Calculated properties

* rhombohedral C (space group R-3m, No. 166), 2D sheet, 3 layers: PBE work function 4.5 eV; vs lab value: C (monolayer graphene, P63/mmc): work function = 4.62 eV (monolayer, photoemission low kinetic energy cutoff)
* monoclinic Pt2GeSi (space group P21/m, No. 11), As replacing Ge, 25% As: LAK density of states within about 0.4 eV of the Fermi level 0.297 states/eV per atom
* Cu2CdSn (space group P-6m2): MACE-MPA-0 (machine-learned potential) bulk modulus 67 GPa
* 1T-HfSe2, 2D sheet, 4 layers: optB88-vdW hole mass (harmonic mean over directions) 0.194 m_e
* hexagonal Au2PtIr (space group P-6m2, No. 187): r²SCAN volume 16 Å³ per atom
* Sn2Si3Ge3C2 (space group P3m1): AM05 (remark: doubtful: it includes the strain energy of another functional's geometry) energy of mixing from Sn2Si3C5 and Sn2Si3Ge5 in the P3m1 structure 260.6 meV/atom
* CdZn3Se3Te (space group Pmm2), S substituting for Se (site 2 of 3), 1 in 12: PBE lattice constant a 4.197 Å, lattice constant b 4.204 Å, lattice constant c 11.92 Å, mean distance from the doped site to its 4 nearest neighbours 2.495 Å, change in volume per atom -0.894 %
* chalcopyrite CuGaS2 (space group I-42d), (110) surface, 9.4 Å film: PBEsol surface energy 0.5 J/m²
* zinc-blende CdTe (space group F-43m): PW91 highest zone-centre vibration of the computed cell 136.4 cm⁻¹
* tetragonal FeLiAs (space group P4/nmm, No. 129): r²SCAN+rVV10 (remark: doubtful) density of states within about 0.2 eV of the Fermi level 0.618 states/eV per atom
* tetragonal NiCoHfSi2 (space group I-4m2, No. 119): PBEsol formation energy -0.8 eV per atom
* hexagonal Pd6Ge2Si(10-10) surface (space group P-62m, No. 189), 17.4 Å film: PBE surface energy 1.2 J/m²
* trigonal Mn2SrAs2(11-20) surface (space group P-3m1, No. 164), 7.9 Å film: PBE (remark: not the ground state; doubtful: it includes the strain energy of another functional's geometry) surface energy 0.7 J/m²
* tetragonal HgCu2I4: SevenNet-0 (machine-learned potential) volume 35 Å³ per atom; vs lab value: volume = 32.45 Å³/atom (diffraction)
* monoclinic MnHf5As4 (space group C2/m, No. 12): PBEsol density of states within about 0.4 eV of the Fermi level 0.532 states/eV per atom, spin polarisation near the Fermi level 10.33 %, largest spin moment on one atom 1.784 μB
* rhombohedral Al2TeSe (space group R3m, No. 160), neutral Al-site vacancy (next to 1 Al and 3 Te), 52-atom cell, from the pure elements: r²SCAN+D4 (remark: doubtful: it includes the strain energy of another functional's geometry) formation energy 2.3 eV
* trigonal AlGa2As3 (space group P3m1, No. 156), neutral As-site vacancy (next to 1 Al and 3 Ga), 24-atom cell: vdW-DF (remark: doubtful) net spin moment of the cell 0.252 μB, largest spin moment on one atom 0.047 μB
* In2Al5PAs6 (space group P1), neutral As vacancy (site 2 of 6), 28-atom cell: PBE+D3 (remark: doubtful) net spin moment of the cell 0.333 μB, largest spin moment on one atom 0.028 μB
* orthorhombic Ta3Ge2Si4 (space group C222, No. 21): SevenNet-l3i5 (machine-learned potential) formation energy -0.4 eV per atom
* cubic Cs2SeBr6 (space group Fm-3m, No. 225): PBEsol volume 34 Å³ per atom
* orthorhombic CoMgGeO4 (space group Imma, No. 74): PBE (remark: doubtful) computed widest gap near the Fermi level 0.763 eV
* orthorhombic WNbCN (space group Pmm2, No. 25), under -4.5% of biaxial strain in the (010) plane (on the ordered crystal's own axes): PBE density of states within about 0.4 eV of the Fermi level 0.144 states/eV per atom
* cubic Ru2CaBaO6 (space group Fm-3m, No. 225): PBE density of states within about 0.4 eV of the Fermi level 0.534 states/eV per atom, spin polarisation near the Fermi level -4.10 %, shear modulus (Hill average) 77.84 GPa, Young's modulus (Hill average) 200.6 GPa, highest zone-centre vibration of the computed cell 656.7 cm⁻¹, largest spin moment on one atom 0.985 μB
* monoclinic SnZnO3 (space group C2/m, No. 12): LDA (remark: doubtful) mean electronic relative permittivity 4.704
* trigonal Mg6S4TeSe (space group P3, No. 143): PBEsol formation energy -1.3 eV per atom
* orthorhombic Al2SeS (space group Pmn21, No. 31): PBE volume 25 Å³ per atom
* monoclinic NiRuGe2(100) surface (space group P21, No. 4), 4.8 Å film: PBE mean distance to the nearest neighbour 2.429 Å, distance between the film's outermost nuclei 3.243 Å, shortest distance between two atoms 2.411 Å
* trigonal SnO2 (space group P3221, No. 154): PBE lattice constant a 5.466 Å, lattice constant c 6.381 Å, density 4.547 g/cm³, mean distance to the nearest neighbour 1.971 Å, shortest distance between two atoms 1.971 Å; vs lab value: SnO2 (P42/mnm): density = 6.99 g/cm³
* trigonal ZnCd2Te3(11-20) surface (space group P3m1, No. 156), 4.6 Å film: PBE computed smallest direct gap 2.031 eV
* B3Sb2As (space group Imm2), (100) surface, 3.6 Å film: PET-OMat-S (machine-learned potential) surface energy 1.0 J/m²
* CdI2-type FeBr2 (space group P-3m1), sheet, 5 layers: r²SCAN+rVV10 density of states within about 0.2 eV of the Fermi level 0.811 states/eV per atom, spin polarisation near the Fermi level -100 %, largest spin moment on one atom 3.577 μB
* rhombohedral La2TeI2 (space group R-3m, No. 166): PBE+D3(BJ) formation energy -1.7 eV per atom